Simulation summary

At the DFT-PBEsol level, LiAgF4 (P21/c, no. 14) shows an atomic volume of 13.4 Å³ per atom. According to DFT (LDA), NbSiC2 (P63mc, no. 186) has an average DOS within approximately ±0.4 eV of the Fermi level of 0.397 states/eV per atom. At the PBE+D3(BJ) level, the (001) surface of LiCd (Fd-3m) (11.3 Å film) shows an electron work function of 3.35 eV. According to DFT-PBE, HfNbC2 (P-6m2) (remark: without LO-TO splitting) has a highest phonon wavenumber at q = 0 (without LO–TO splitting) of 670 cm^-1. At the revPBE level, a neutral nitrogen-site vacancy (next to 3 Si) in GeSi5N8 (I-4, no. 82) (28-site supercell) shows a net spin magnetic moment per cell of 1 μ_B and a largest single-site spin moment (m_max) of 0.292 μ_B. According to DFT-HSE06, Ge3Si(11-20) (P3m1, no. 156) (H-terminated 11.8 Å slab) has a conduction band minimum below the vacuum level of 3.25 eV. According to DFT-PBE, germanium replacing arsenic in Al2PAs (R3m, no. 160) (sublattice concentration 1/7) has a substitution energy E_sub of 2.00 eV. According to WC, LiBiO3 (R-3) has a calculated E_g of 1.11 eV. When LiBiO3 (Pccn) is measured, the optical gap is 1.7 eV (diffuse reflectance). According to DFT-PBE, Ge3Si3N8 (C2, no. 5) has a lattice parameter along the a axis of 9.430 Å, a b of 6.686 Å and a cell length c of 6.620 Å. According to DFT-PBEsol, the (10-10) surface of MnSe (P63/mmc) (9.8 Å film) (remark: not the ground state) has an average nearest-neighbor distance of 2.580 Å, a slab thickness d between the centres of the outermost atoms of 8.768 Å and a closest atom–atom distance of 2.572 Å. According to DFT-PBEsol, antifluorite lithia has a calculated E_g of 4.77 eV. Experiment gives it a band gap of 8.0 eV. According to DFT-PBE, LiPt(11-20) (P-6m2, no. 187) (8.3 Å thick) has a surface energy per unit area of 1.47 J/m^2. At the DFT-PBE level, Ga2NP(11-20) (P3m1, no. 156) (7.1 Å thick) shows an average nearest-neighbor distance of 2.019 Å, a slab thickness d between the centres of the outermost atoms of 6.398 Å and a closest atom–atom distance of 1.871 Å. At the HSE06@PBE level, a two-dimensional structure of Ge2SbInS5 (P3m1, no. 156) (1 layer thick) (remark: doubtful) shows a valence band maximum below the vacuum level of 5.82 eV. According to HSE06@PBE, MgCd2S3(010) (Imm2, no. 44) (18.4 Å thick) has a conduction band minimum below the vacuum level of 4.12 eV. At the DFT-PBEsol level, SnGeSb2Te5(010) (Cm, no. 8) (6.2 Å thick) shows a conduction band minimum below the vacuum level of 3.77 eV.